DFT results

Compound; Symmetry; Case; Functional; Remark; Result; expt.
CsKGe2F6; Pm; -; PBE0-1/3+SOC; -; calculated smallest direct gap 6.276 eV; -
Co4Ga3Ge; P4/mmm; +1% [110] uniaxial strain, lateral dimensions fixed; DFT (r2SCAN); -; "density of states within about 0.2 eV of the Fermi level 0.393 states/eV per atom; spin polarisation near the Fermi level 25.47 %; largest spin moment on one atom 0.786 μB; energy relative to the unstrained cell 1.042 meV/atom; uniaxial stress, positive in tension 2.808 GPa"; -
Mg3ZnSe4; P-43m; -; TASK; -; hole mass (harmonic mean over directions) 0.602 m_e; -
Ga4NPAs2; Pm; -; rSCAN; doubtful: it includes the strain energy of another functional's geometry; formation energy -0.3 eV/atom; -
Ti2PdAu; Fm-3m; -; PET-OMat-S (machine-learned potential); -; formation energy -0.4 eV/atom; -
ordered Be2Ge0.5Sn0.5; R-3m; -; hybrid DFT (HSE06); doubtful: it includes the strain energy of another functional's geometry; formation energy 0.4 eV/atom; -
KRbMg3GeP4; P2; -; PET-MAD-S 1.6 (machine-learned potential); -; "transverse speed of sound in a polycrystal 2.509 km/s; elastic Debye temperature 282.2 K"; -
Ta5Hg; P4/mmm; -; DFT (PBEsol); -; lowest optical phonon at the zone centre (negative if imaginary) 40.70 cm⁻¹; -
Cu3AgCl4; I-42m; (001) in-plane biaxial strain of +1.6%; DFT (LDA); -; volume 19 Å³/atom; -
Cd2ZnSeTeS; Cc; -; hybrid DFT (HSE06); -; volume 28 Å³/atom; -
RbZnSb; P6_3/mmc; -; PET-MAD-S 1.6 (machine-learned potential); -; volume 33 Å³/atom; -
NbFeCoSi; F-43m; -; PET-OMat-S (machine-learned potential); -; lowest optical phonon at the zone centre (negative if imaginary) 207.9 cm⁻¹; -
ordered CdS0.75Se0.25; I4/mmm; +2% uniaxial deformation along [100]; HISS; -; calculated band gap 1.2 eV; -
LaLuSi2O7; C2; -; DFT (r2SCAN); -; mean distance from the La site to its 6 nearest neighbours 2.444 Å; -
Sc3IrGa2Al3; P-62m; -; SCAN; -; volume 17 Å³/atom; -
B2 RuAl; Pm-3m; -4.5% [111] uniaxial strain, lateral dimensions fixed; DFT (r2SCAN); -; phonon-limited resistivity at 300 K 6 μΩ cm; unstrained RuAl (Pm-3m): resistivity = 14.3 μΩ cm (polycrystal, 300 K, van der Pauw)
BiSbSTe2; Cm; -1% uniaxial deformation along [010]; r²SCAN+D3(BJ); without LO-TO splitting; highest zone-center phonon frequency 223 cm-1; -
ordered Si0.5Ge0.5O2; C2/c; -; DFT (r2SCAN); -; static dielectric constant 6; -
GaBAsSb; I2_12_12_1; -; DFT (PBEsol); -; volume 20 Å³/atom; -
CoPdCu2In; P3m1; -; PBEsol+DMFT; not the ground state; "largest lasting moment of a d shell in the paramagnet 1.563 μB; largest instantaneous moment of a d shell 1.814 μB"; -
Ti4B3C; Cm; -; SevenNet-l3i5 (machine-learned potential); -; elastic Debye temperature 818.7 K; -
ScPd2InGa2; P-3m1; -; DFT (PBEsol); -; formation energy -0.6 eV/atom; -
HfPb2O6; P-31m; -; DFT (PBEsol); doubtful; static dielectric constant 23; -
Zn2Sn; Fm-3m; -; DFT (r2SCAN); -; volume 21 Å³/atom; -
Hf4PtS6Se4; P3m1; -; PET-MAD-S 1.6+D3(BJ) (machine-learned potential); -; lowest optical phonon at the zone centre (negative if imaginary) 12.48 cm⁻¹; -
Mg5CdPt4Au2; I4/mmm; -; r²SCAN+SOC; -; volume 16 Å³/atom; -
Cd4Sb3AsBr4; Cm; -; MS1; -; hole mass (harmonic mean over directions) 1.270 m_e; -
Ta2BeCo3; R-3m; on the lattice of Ta2BeNb3; DFT (PBEsol); without LO-TO splitting; highest zone-center phonon frequency 267 cm-1; -
LaScO2; R-3m; -; DFT (PBEsol); -; formation energy -2.9 eV/atom; -
CdGa4Sb4Se; R3m; -; DFT (r2SCAN); -; "lowest optical phonon at the zone centre (negative if imaginary) 30.42 cm⁻¹; mean lattice thermal conductivity at 300 K 11.21 W/(m K); lattice thermal conductivity across the c axis at 300 K 13.02 W/(m K); mean lattice thermal conductivity at 300 K with a single isotope of each element 11.44 W/(m K)"; -
PtPd; I41/amd; -; LDA (VWN); -; "density of states within about 0.2 eV of the Fermi level 1.993 states/eV per atom; mean Fermi velocity 2.807 10⁵ m/s"; -
In2AlP2As; I-4m2; at 2 gigapascals; DD-RSH-CAM; -; calculated band gap 1.8 eV; -